Be15PtSe16 (C2/m, monoclinic) by r2SCANh -> V/N 20.9 Å3/atom
LiTaW3Te2S6 (P63/mmc, hexagonal) by DFT (r2SCAN) -> V/N 19.8 Å3/atom
AgMgAlTe3 (C2221) by r2SCAN+rVV10 -> V/N 31.3 Å3/atom
MgFe5O9 (P-1, triclinic) by r2SCAN+U -> V/N 10.1 Å3/atom
Pb7PdAl16Se16S16 (P2, monoclinic) by HSEsol -> V/N 23.8 Å3/atom
BaZr2Ru3 (P4/mmm, tetragonal) by DFT (PBEsol) -> V/N 19.0 Å3/atom
HfPo2 (P63mc, hexagonal) by r2SCAN+D4 -> V/N 34.2 Å3/atom
AlB2-type YB2 by r2SCAN+rVV10 -> V/N 12.1 Å3/atom [measured: volume = 11.98 Å³/atom (diffraction)]
TiMoGa6 (I41/amd, tetragonal) by DFT (r2SCAN) -> V/N 15.1 Å3/atom
BiRhSn11Ge3O32 (Fmm2, orthorhombic) by hybrid DFT (HSE06) -> V/N 11.5 Å3/atom
ScZr2Ti2N4 (C2/m, monoclinic) by DFT (r2SCAN) -> V/N 12.1 Å3/atom
Ni11CuSn2Te2Se2 (P4mm, tetragonal) by DFT (r2SCAN) -> V/N 14.8 Å3/atom